1. Ni3Cl5Br (#8): rev-vdW-DF2 volume per atom 20.1 Å^3/atom
2. K2Zn6O7 (#136): DFT-PBEsol volume per atom 13.0 Å^3/atom [expt.: K2Zn6O7 (P42nm): volume 13.20 Å³/atom (diffraction)]
3. Na2TaNbO6 (#83): MACE-MPA-0 (machine-learned potential) volume per atom 12.4 Å^3/atom
4. CoAgCu (#11): DFT-PBE volume per atom 13.8 Å^3/atom
5. HfSi2N4 (P21/m): GFN1-xTB (tight binding) volume per atom 12.8 Å^3/atom
6. Cu2MnSnS4 (#42): DFT (LDA) volume per atom 19.1 Å^3/atom
7. GaAlS3 (#148): PBEsol+D3(BJ) volume per atom 17.4 Å^3/atom
8. alpha-PbO2-type SnO2 (#60): DFT-PBE volume per atom 12.4 Å^3/atom [expt.: SnO2 (P42/mnm): volume 11.91 Å³/atom (diffraction)]
9. HfZrTi2O8 (#2): AM05 volume per atom 11.5 Å^3/atom
10. β-Sn: DFT-PBEsol volume per atom 26.9 Å^3/atom [expt.: volume 27.06 Å³/atom (298 K, diffraction)]
11. rhombohedral Sb (R-3m): DFT (LDA) volume per atom 29.7 Å^3/atom [expt.: volume 29.96 Å³/atom (4 K, diffraction)]
12. geikielite (MgTiO3) (#148): DFT-r2SCAN volume per atom 10.2 Å^3/atom [expt.: volume 10.25 Å³/atom (diffraction)]